{"compound": "spinel tin nitride", "space_group": "Fd3̄m", "system": "external pressure of 9 GPa", "experimental value": "Sn3N4 (Fd-3m) at ambient pressure: band gap 1.6 eV (powder, soft X-ray absorption and emission spectroscopy)", "method": "GLLB-SC", "computed band gap [eV]": 1.95}
{"compound": "Al₃HfNi₃Zr₂", "space_group": "Amm2", "system": "+4.5% (001) biaxial strain", "method": "PBE", "computed band gap [eV]": 0.00}
{"compound": "Au2PdIn3Sn6", "space_group": "Cm", "system": "+1.5% biaxial strain in the (100) plane, other dimensions held", "method": "PBEsol", "computed band gap [eV]": 0.00}
{"compound": "Mn", "space_group": "Im-3m", "experimental value": "Mn (β, P4132): band gap 0 eV (metallic, no gap)", "method": "PBE", "remark": "not the ground state", "computed band gap [eV]": 0.00}
{"compound": "GaAl3N4", "space_group": "P3m1", "experimental value": "Al0.75Ga0.25N (alloy, wurtzite, P63mc): band gap 5.25 eV (film, 300 K, deep-UV photoluminescence)", "method": "HSEsol", "computed band gap [eV]": 4.47}
{"compound": "beta-gallium(II) sulfide", "space_group": "P6₃/mmc", "experimental value": "band gap 2.5 eV", "method": "HSE06@PBE", "computed band gap [eV]": 2.26}
{"compound": "zinc-blende CdTe", "space_group": "F-43m", "system": "-4.5% uniaxial strain along [111]", "experimental value": "unstrained CdTe (F-43m): band gap 1.5 eV (bulk)", "method": "HSE06@PBE", "computed band gap [eV]": 1.10}
{"compound": "HfSSe", "space_group": "P3m1", "system": "+4.5% uniaxial strain along [0001]", "method": "GW (G0W0 from PBE)", "computed band gap [eV]": 1.28}
{"compound": "AlSe", "space_group": "C2/m", "method": "HSE06@PBE", "computed band gap [eV]": 1.92}
{"compound": "Zn2SeS", "space_group": "P3m1", "system": "P3m1 order with 38% unlike pairs", "method": "PBE+D4", "computed band gap [eV]": 1.50}
{"compound": "SiGeO4", "space_group": "Cmmm", "system": "-2.25% biaxial strain in the (001) plane", "method": "GLLB-SC", "computed band gap [eV]": 5.76}
{"compound": "CdCu₂Se₄Si", "space_group": "I4̄", "system": "uniaxially strained by +1.5% along [001]", "method": "PBEsol", "computed band gap [eV]": 0.39}